Computed values

Task: estimate the GGA-PBEsol result for tetragonal ZrPbBa2O6 [P4/mmm, no. 123].
Answer: atomic volume 15.3 Å³ per atom

Task: estimate the GGA-PBEsol result for hexagonal AlTi6SiC4 [P-6m2, no. 187].
Answer: atomic volume 12.1 Å³ per atom

Q: What does SevenNet-0 (machine-learned potential) give for rhombohedral Sb?
A: The atomic volume is 32.1 Å³ per atom.
In the lab, it shows a volume of 30.14 Å³/atom (diffraction).

Task: estimate the GGA-PBE result for orthorhombic CdNb [Pmma, no. 51].
Answer: atomic volume 19.5 Å³ per atom

Task: estimate the rigid-ion Morse (force field) result for tetragonal Al2MgO4 [I4/mmm, no. 139].
Answer: atomic volume 9.8 Å³ per atom
As measured, Al2MgO4 (Fd-3m) has a volume of 9.87 Å³/atom (diffraction).

Task: estimate the PBE+D3(BJ) result for GeSSe [P3m1] (-2% uniaxial strain along [11-20]).
Answer: atomic volume 20.6 Å³ per atom

Q: What does PET-OMAD-S+D3(BJ) (machine-learned potential) give for MgCdPI [P3m1] (-0.5% biaxial strain in the (0001) plane)?
A: The atomic volume is 28.6 Å³ per atom.

Q: What does PBE+D3(BJ) give for monoclinic Sn2NbHfS8 [Cm, no. 8] ((100) plane strained biaxially by +0.5%)?
A: The atomic volume is 21.9 Å³ per atom.